Simulation summary

Within HSE06, on the structure from r2SCAN+rVV10, monoclinic Nb2MoO8 (space group #14) is found to have an electronic permittivity in HSE06 of 6.64.
Within HSE06, on the structure from r2SCAN, tellurite (tellurium dioxide) is found to have an electronic permittivity in HSE06 of 4.30. Experimentally, TeO2 (alpha, tetragonal paratellurite, P41212) has an electronic permittivity of 5.38 (single crystal, along c, 300 K, FT-IR reflectance).
Within HSE06, on the structure from r2SCAN+rVV10, rhombohedral GeS (germanium monosulfide) (space group #166) is found to have an electronic permittivity in HSE06 of 11.84. Experimentally, GeS (Pnma) has an electronic permittivity of 14.8 (along c).
Within HSE06, on the structure from r2SCAN+rVV10, tetragonal Bi2Ti2O7 (bismuth pyrotitanate) (space group #92) is found to have an electronic permittivity in HSE06 of 6.06.
Within HSE06, on the structure from r2SCAN, trigonal Ti4Sn5O18 (space group #150) is found to have an electronic permittivity in HSE06 of 4.82.
monoclinic YTiNbO6 (space group #14) was studied in HSE06, on the structure from r2SCAN, where its electronic permittivity in HSE06 equals 4.60.
Within HSE06, on the structure from r2SCAN, orthorhombic TiSnO4 (space group #30) is found to have an electronic permittivity in HSE06 of 4.70.
rhombohedral HfGe4S6 (space group #161) was studied in HSE06, on the structure from r2SCAN+rVV10, where its electronic permittivity in HSE06 equals 9.88.